Sc4As2Se3 [C2/m] by PBE0 -> calculated E_gap 1.30 eV
Sc4NiIn3 [P4/mmm], spins alternating (100) planes by DFT (r2SCAN) -> mean atomic volume 20.7 A^3/atom
Ni2Cu5 [C2/c], on the lattice of Pd2Cu5 by DFT (r2SCAN) -> calculated E_gap 0.00 eV
Pt2PdMn3 [P3m1] by DFT (r2SCAN) (remark: not the ground state) -> theoretical density 12.01 g/cm³, ⟨d_NN⟩ 2.663 angstrom, unit cell dimension a 2.836 angstrom, lattice constant c 13.13 angstrom, mean bond length between the Mn site and its 12 nearest neighbours 2.779 angstrom
Ga4NP3 [P3m1] by DFT (r2SCAN) -> mean atomic volume 18.0 A^3/atom
C12H12O4 [C2/m], at 4.5 GPa by DFT (LDA) -> mean atomic volume 6.9 A^3/atom; vs experiment: C12H12O4 (C2/m) at ambient pressure: volume 9.20 Å³/atom (293 K, diffraction)
Ag2Cu4Ir [Imm2] by PET-OMAD-S (machine-learned potential) -> bulk modulus K 159 GPa
HgCrF6 [R-3] by DFT (r2SCAN) -> magnetic moment 0.25 Bohr magnetons per atom
Co4PtNi3 [C2/m], -1.5% biaxial strain in the (100) plane by DFT-PBEsol -> maximum first-shell Pt–neighbour separation r_max 2.570 angstrom, lattice strain perpendicular to the (100) planes 0.934 %
Y4Au4SiGe3 [Cm], +2.4% biaxial strain in the (010) plane by optB88-vdW -> calculated E_gap 0.00 eV
Zn2In2GaGe [P1] by hybrid DFT (HSE06) -> density of states N(E) averaged over approximately E_F ± 0.4 eV 0.302 states/eV per atom
Au2CdGeTe4 [I-42m] by DFT-PBEsol -> lowest optical phonon frequency at Γ (imaginary shown as negative) 16.48 cm-1
Ti2Ag [I4/mmm], -0.75% uniaxial strain along [001] by DFT (r2SCAN) -> average lateral strain 0.319 %
chalcopyrite AgGaS2 by PET-OMat-S+D3(BJ) (machine-learned potential) -> mean atomic volume 21.2 A^3/atom; vs experiment: volume 21.30 Å³/atom (diffraction)
La3Ni4Ga2 [C2/m], +1.6% biaxial strain in the (100) plane by DFT-PBEsol -> calculated E_gap 0.00 eV
LaMnAl6 [P4/mmm], spins alternating (100) planes by DFT (r2SCAN) -> theoretical density 3.765 g/cm³, ⟨d_NN⟩ 2.646 angstrom